cubic tin dioxide (Pa-3) / PET-OMat-S+D3(BJ) (machine-learned potential) / compression modulus 200 GPa; vs experimental value: bulk modulus = 246 GPa (powder, multi-anvil X-ray diffraction)
HZO (Pmmn), (001)-plane biaxial strain: +1.5% / DFT (PBEsol) (remark: doubtful) / harmonic mean of the directional hole effective masses 1.424 m₀
SnC3O8 (C2) / SevenNet-l3i5+D3(BJ) (machine-learned potential) / minimum optical phonon frequency ω_min at the Γ point (imaginary modes negative) 111.6 1/cm
Sn2SSe3 (Pm), +2.4% axial strain in the [001] direction / PBE+D3(BJ) / mean atomic volume 24.9 Å^3/atom